Calculated properties

compound	space group	case	functional	remark	result	experiment
Mg3HgSe4	P-43m	-	PBEsol+D3(BJ)	-	computed smallest direct gap 1.591 eV	-
Ca3SSe2	P-3m1	-	DD-RSH-CAM	-	computed smallest direct gap 4.543 eV	-
MgGa4As4Se	R3m	at the lattice parameters of MgAl4As4Se	evGW0@r2SCAN	-	computed smallest direct gap 1.482 eV	-
ordered Ga0.25Al0.75As0.25Sb0.75	Amm2	1 GPa	PBE0	-	computed smallest direct gap 1.210 eV	-
InAl2P2Sb	Cm	-	r2SCAN	-	computed smallest direct gap 1.390 eV	-
ordered SnS0.2Se0.4Te0.4	R3m	-	optB88-vdW	doubtful: the cells may differ in a second way, such as a distortion that only some of them made, so their differences needn't come from the stated change	computed smallest direct gap 0.284 eV	-
ZrSnSSe3	P3m1	2 GPa	HSE06+D3	-	computed smallest direct gap 1.629 eV	-
CuInGa4Te8	P-42m	-	HSE06	-	computed smallest direct gap 1.075 eV	-
Al2C3N6	R-3c	-	PBEsol	-	computed smallest direct gap 2.873 eV	-
ScHBrI	R3m	-	rVV10	-	computed smallest direct gap 2.419 eV	-
Ba2BiSbO6	R-3	at the lattice parameters of Sr2BiSbO6	r2SCAN	-	computed smallest direct gap 3.509 eV	-
Hf2ZrTiO8	Cmm2	-	HSE06	-	computed smallest direct gap 4.304 eV	-
Sc2CS	R3m	+2% biaxial strain in the (0001) plane	HSE06	-	computed smallest direct gap 1.498 eV	-
B-type Lu2O3	-	-	HSE06	-	computed smallest direct gap 5.693 eV	Lu2O3 (cubic, Ia-3): band gap = 5.8 eV
BCl	P4_2/nmc	-	r2SCAN+D3(BJ)	-	computed smallest direct gap 3.498 eV	-
ordered Sn0.125Si0.875C	P-4m2	-	optB88-vdW	-	computed smallest direct gap 1.230 eV	-
ZnSiN2	I-42d	5 GPa	CAM-B3LYP	-	computed smallest direct gap 8.019 eV	-
Ba3S2Te	P-3m1	-	SOGGA11-X	-	computed smallest direct gap 4.283 eV	-
Ba2RhTaO6	Fm-3m	-	HSE06	-	computed smallest direct gap 3.097 eV; shear modulus (Hill average) 106.5 GPa; Young's modulus (Hill average) 267.4 GPa; elastic constant C11 355.2 GPa; elastic constant C12 95.09 GPa; elastic constant C44 93.20 GPa	-
Sr2ZnTe2F2	P-4m2	biaxially strained by +1.2% in the (100) plane	r2SCAN+D3(BJ)	-	computed smallest direct gap 2.131 eV	-
RbHgF	P4/nmm	at the lattice parameters of CsHgF	LDA	-	computed smallest direct gap 2.170 eV	-
Ga5AlN6	Cmmm	biaxially strained by +2% in the (001) plane	r2SCAN+D4	-	computed smallest direct gap 1.522 eV	-
Lu2S3	Pnma	at the lattice parameters of Sb2S3	HSE06+D3(BJ)	-	computed smallest direct gap 2.180 eV	-
Bi3O4Br	P4/mmm	-	evGW0@r2SCAN	-	computed smallest direct gap 2.475 eV; median energy of the optical transitions 6.859 eV	-
PbSe2	Pa-3	-	TASK	-	computed smallest direct gap 1.385 eV	-
chalcopyrite MgSiAs2	-	+5.4% [001]/[100] shear strain	HSE06	-	computed smallest direct gap 1.667 eV	unstrained MgSiAs2 (I-42d): band gap = 1.83 eV
Sr2CdP2	P3m1	-	r2SCANh	-	computed smallest direct gap 1.055 eV	-
Pb4Hg3S6Se	R3m	1 GPa	PBEsol	-	computed smallest direct gap 0.316 eV	-
Ga8PAs6Sb	R3m	on the lattice of Al8PAs6Sb	r2SCAN	doubtful: the gap is so narrow that the bands may be crossed or inverted	computed smallest direct gap 0.062 eV	-
Ge2S3Se	Pm	+2% biaxial strain in the (100) plane, other dimensions held	r2SCAN+rVV10	-	computed smallest direct gap 0.712 eV	-
K2CaMgAs2	P-4m2	-	HSE06	-	computed smallest direct gap 1.968 eV	-
Li2SrPbAs2	P-3m1	at the lattice parameters of Li2SrPbSb2	HSE06	-	computed smallest direct gap 0.880 eV; median energy of the optical transitions 2.547 eV	-